Calculated properties

Measurements on MgKSb (P4/nmm) find a volume of 31.65 Å³/atom (diffraction). With PET-OMat-S (machine-learned potential), we obtain for MgKSb (P4/nmm) an average volume per atom of 32.6 A^3/atom.
With DFT-PBE, we obtain for Hg3Cd5S7Se (R3m) (+3% strain applied along the [0001] axis) a mean strain normal to the load axis of -0.868 %.
With PET-OMat-S (machine-learned potential), we obtain for HP3-SiS2 (+1.5% biaxial strain in (001), no Poisson relaxation) a lowest zone-centre optic mode frequency (negative when imaginary) of 103.6 cm⁻¹.
With DFT-r2SCAN, we obtain for InAl3O6 (R3) (remark: without LO-TO splitting) a highest-frequency Γ mode without LO–TO splitting of 726 cm⁻¹.
With DFT-PBEsol, we obtain for Pb3SnTi2O9 (P4/mmm) an average electron effective mass of 0.69 m_0.
Calculations on Ca3BN3 (P4/mmm) (+0.75% strain applied along the [100] axis) with DFT (LDA) (remark: doubtful) yield an orientationally averaged effective hole mass (harmonic average) of 0.604 m_0.
Calculations on TiSi2O6 (C222) (under an applied pressure of 12 GPa) with DFT-PBE yield a unit cell dimension a of 5.026 angstrom, a length of lattice vector b of 8.941 angstrom, a c of 5.812 angstrom, a ρ_calc of 2.543 g/cm³, a mean nearest-neighbour (NN) spacing of 1.625 angstrom and a minimum distance from O to its nearest neighbors of 1.599 angstrom.
With DFT (LDA), we obtain for GdCu (Pm-3m) a net magnetization of 3.54 μB per atom.
With PBEsol+D3, we obtain for AlB3N3P (Pmm2) (under an applied pressure of 4.5 GPa) (remark: doubtful) an orientationally averaged effective hole mass (harmonic average) of 0.919 m_0.
Calculations on Mg2CdSeTe2 (P3m1) with PET-MAD-S 1.6 (machine-learned potential) yield a bulk modulus B of 40 GPa.
Calculations on V3HfO8 (Pmmm) (under biaxial strain of +4.5% in the (001) plane) with DFT-PBEsol yield an average volume per atom of 11.3 A^3/atom.
Calculations on Ni3Fe2Mn (C2/m) (under biaxial strain of -0.5% in the (100) plane) with DFT-PBEsol yield an average volume per atom of 10.8 A^3/atom.
With DFT-r2SCAN, we obtain for Nb2LiKO6 (R3m) (under biaxial strain of -0.8% in the (0001) plane) a unit cell dimension a of 5.711 angstrom, a ρ_calc of 3.548 g/cm³, a mean nearest-neighbour (NN) spacing of 1.921 angstrom, a minimum distance from O to its nearest neighbors of 1.797 angstrom, a distance from O to its farthest first-shell neighbor of 1.821 angstrom and a perpendicular strain ε⊥ along the (0001) normal of 0.290 %.
With PET-OMat-S (machine-learned potential), we obtain for Pd7Fe3Mn2 (Fmmm) (remark: not the ground state; without LO-TO splitting) a highest-frequency Γ mode without LO–TO splitting of 226 cm⁻¹.
Calculations on InB3N3P (Pmm2) with PET-OMat-S+D3(BJ) (machine-learned potential) yield a formation energy from the elements of -0.11 eV/atom.
Calculations on ordered Cd0.2Zn0.8S (P3m1) with Stillinger-Weber (force field) yield an average volume per atom of 20.7 A^3/atom.
Calculations on TaMoGeSi3 (Amm2) (+1.5% biaxial strain in the (001) plane) with DFT-PBEsol yield a unit cell dimension a of 4.672 angstrom, a length of lattice vector b of 4.675 angstrom, a c of 8.005 angstrom, a ρ_calc of 8.239 g/cm³, a mean nearest-neighbour (NN) spacing of 2.650 angstrom and a minimum distance from Mo to its nearest neighbors of 2.671 angstrom.
Calculations on NbCu3Se3S (R3m) with DFT-PBEsol yield an average volume per atom of 21.4 A^3/atom.
With DFT (LDA), we obtain for LiMg2Pt (Fm-3m) a lowest zone-centre optic mode frequency (negative when imaginary) of 168.6 cm⁻¹.
With DFT (LDA), we obtain for Zn2NCl (P3m1) (under biaxial strain of +2% in the (0001) plane) an elastic strain energy of 8.300 meV/atom and an average in-plane stress (σxx + σyy)/2 (tensile > 0) of 4.078 GPa.
With DFT-PBEsol, we obtain for SrCsBr3 (Pnma) an average electron effective mass of 0.33 m_0.
With Stillinger-Weber (force field), we obtain for Zn3HgS2Se2 (Cm) (+0.75% strain applied along the [100] axis) an elastic strain energy of 0.321 meV/atom and a uniaxial stress σ (positive in tension) of 0.615 GPa.
Calculations on NiCoFe4 (Pm) (+4.5% shear, axes [100] and [010]) with vdW-DF-C09 yield a near-Fermi-level density of states (DOS, window half-width ≈ 0.2 eV) of 0.938 states/eV per atom, a spin polarization around the Fermi energy of -36.15 % and a maximum atom-resolved spin moment of 2.512 Bohr magnetons.
With DFT-PBEsol, we obtain for SnHfO4 (Cmmm) an average volume per atom of 12.4 A^3/atom.
Measurements on Sb2Te3 (rhombohedral, R-3m) find a formation enthalpy of -56.5 kJ/mol (298 K). Calculations on Sb2Te3 (Pnma) with DFT (LDA) (remark: doubtful: it includes the strain energy of another functional's geometry) yield a formation energy from the elements of -0.06 eV/atom.
With DFT-PBEsol, we obtain for B2 AlRu (+1.2% strain applied along the [110] axis) (remark: without LO-TO splitting) a highest-frequency Γ mode without LO–TO splitting of 328 cm⁻¹.
Calculations on NbVSi2 (Pmmm) with DFT-PBEsol yield a ρ_calc of 5.897 g/cm³, a mean nearest-neighbour (NN) spacing of 2.537 angstrom, a unit cell dimension a of 3.383 angstrom, a length of lattice vector b of 3.781 angstrom, a c of 4.403 angstrom and an average nearest-neighbor distance at the 12-coordinate V site of 2.738 angstrom.
With PET-OMat-S (machine-learned potential), we obtain for Nb3C2 (P63/mmc) a formation energy from the elements of -0.36 eV/atom.
With DFT-PBEsol, we obtain for Ga2SbBi (R3m) (remark: without LO-TO splitting) a highest-frequency Γ mode without LO–TO splitting of 205 cm⁻¹.
With DFT-PBEsol, we obtain for GaSc5N6 (P4/mmm) (under biaxial strain of +1% in the (001) plane) a perpendicular strain ε⊥ along the (001) normal of -0.599 %.
With TASK, we obtain for cubic perovskite ZrPbO3 a computed bandgap energy of 3.77 eV.
Calculations on a sheet of C (+2.4% biaxial strain in its plane) with CHGNet 0.3.0 (machine-learned potential) yield a lowest zone-centre optic mode frequency (negative when imaginary) of 516.0 cm⁻¹.